According to r2SCAN meta-GGA, Li1 Np1 S4 Ti1 (space group Imma) has an atomic volume of 22.1 Å³ per atom.

According to r2SCAN meta-GGA, Rb2Mg(SeO4)2·6H2O (space group P21/c) has an atomic volume of 11.6 Å³ per atom.

According to r2SCAN+rVV10, Pb1 S1 (space group P6$_{3}$/mmc) has an atomic volume of 26.5 Å³ per atom. When Pb1 S1 (Fm-3m) is measured, the volume is 26.06 Å³/atom (250 K, diffraction).

At the r2SCAN+rVV10 level, Br1 Cl7 Fr2 (space group I4/mmm) shows an atomic volume of 32.2 Å³ per atom.